First-principles data

At the PET-OMat-S (machine-learned potential) level, cubic chromium(III) nitride (remark: not the ground state) shows a volume of 8.8 Å³/atom. When it is measured, the volume is 8.92 Å³/atom (diffraction).

At the PET-OMAD-S+D3(BJ) (machine-learned potential) level, barium dichloride (Pnma, #62) (under biaxial strain of -1.2% in the (001) plane) shows a volume of 26.9 Å³/atom. Experimentally, unstrained BaCl2 (Pnma) has a volume of 29.24 Å³/atom (diffraction).

At the PET-OMAD-S (machine-learned potential) level, Ga3AlN4 (Pm) (at 16 GPa) shows a volume of 10.4 Å³/atom.

At the DFT-PBEsol level, Na2GeO3 (Cmc21) (+0.75% biaxial strain in the (001) plane) shows a volume of 14.1 Å³/atom. Experiment gives unstrained Na2GeO3 (Cmc21) a volume of 13.78 Å³/atom (diffraction).

According to DFT-PBEsol, CoNiSi2 (P21, #4) has a volume of 10.8 Å³/atom.

According to DFT-PBE, Co2PdNi4 (R-3m, #166) (under biaxial strain of +2.4% in the (0001) plane) has a volume of 12.0 Å³/atom.

According to DFT-PBEsol, MnNiCoPd (P4mm) has a volume of 12.3 Å³/atom.

According to DFT-PBE, Cd3Zn3S4Se2 (P3m1, #156) (under biaxial strain of -3% in the (0001) plane) has a volume of 23.3 Å³/atom.

According to DFT (LDA), ordered ZnS0.4Se0.4Te0.2 (I-4m2, #119) (uniaxially strained by +1% along [001]) has a volume of 21.6 Å³/atom.

At the MACE-MPA-0 (machine-learned potential) level, CsCl-type YZn shows a volume of 22.9 Å³/atom. As measured, it has a volume of 22.90 Å³/atom (diffraction).

According to MACE-MPA-0 (machine-learned potential), VWSi4 (C2/m, #12) has a volume of 13.2 Å³/atom.

According to r²SCAN+D3(BJ), B2 LiHg has a volume of 17.4 Å³/atom. Experimentally, it has a volume of 17.76 Å³/atom (diffraction).

At the DFT-PBEsol level, TiPtPd2Si4 (Pm) (-1% uniaxial strain along [010]) shows a volume of 14.9 Å³/atom.

According to PBE+U, cubic SnTiO3 (Pm-3m) has a volume of 12.5 Å³/atom.

At the PBE+U level, Hg4CoO5 (C2/m, #12) shows a volume of 15.8 Å³/atom.

According to DFT-PBE, dolomite-type Mg0.5Cd0.5CO3 (under biaxial strain of -1% in the (0001) plane) has a volume of 10.6 Å³/atom. Experiment gives unstrained Mg0.5Cd0.5CO3 (R-3) a volume of 10.30 Å³/atom (diffraction).

According to vdW-DF-cx, WTiO4 (Pmn21) has a volume of 10.8 Å³/atom.

At the DFT (LDA) level, ordered MoSe0.5Te1.5 (Pm, #6) shows a volume of 23.2 Å³/atom.

According to PBE+D4, beta′-AuZn has a volume of 15.6 Å³/atom. Experiment gives AuZn (Pm-3m) a volume of 15.48 Å³/atom (diffraction).

At the DFT-r2SCAN level, Sr2OF2 (Cmmm) shows a volume of 17.0 Å³/atom.

According to PET-MAD-S 1.6 (machine-learned potential), WNbCo6 (P4/mmm, #123) (under biaxial strain of +1.2% in the (001) plane) has a volume of 11.7 Å³/atom.

According to PET-OMAD-S (machine-learned potential), ordered Sn0.125Si0.875C (R3m, #160) (uniaxially strained by +1% along [11-20]) has a volume of 11.1 Å³/atom.

At the DFT-r2SCAN level, MgZn7S6Se2 (P3m1) (+3% biaxial strain in the (0001) plane) shows a volume of 21.5 Å³/atom.

At the DFT-PBEsol level, HfTi3Si4 (Pmmm) (-0.5% biaxial strain in the (010) plane) shows a volume of 14.8 Å³/atom.

According to SevenNet-0+D3(BJ) (machine-learned potential), ordered Mg0.25Zn0.75O (P3m1, #156) (under biaxial strain of -1% in the (10-10) plane) has a volume of 12.0 Å³/atom.

At the DFT-PBEsol level, tetragonal pentatantalum trisilicide (under biaxial strain of +2.4% in the (001) plane) shows a volume of 16.1 Å³/atom. Measurements on unstrained Ta5Si3 (I4/mcm) find a volume of 15.76 Å³/atom (diffraction).

At the DFT-PBEsol level, ZrMoGeSi3 (Amm2, #38) shows a volume of 15.1 Å³/atom.

At the CHGNet 0.3.0 (machine-learned potential) level, BaSrCuO3 (Imm2, #44) shows a volume of 16.3 Å³/atom.

According to PET-MAD-S 1.6+D3(BJ) (machine-learned potential), In3AlAs4 (Cm) (-2% uniaxial strain along [100]) has a volume of 26.2 Å³/atom.

At the MACE-MPA-0 (machine-learned potential) level, LiBS2 (R3m) shows a volume of 15.1 Å³/atom.

According to DFT-r2SCAN, V4NbN5 (R-3m, #166) has a volume of 9.0 Å³/atom.

According to MACE-MPA-0 (machine-learned potential), diniobium pentoxide (I4/mmm, #139) has a volume of 19.4 Å³/atom. In experiments on Nb2O5 (C2/c), the volume is 11.91 Å³/atom (diffraction).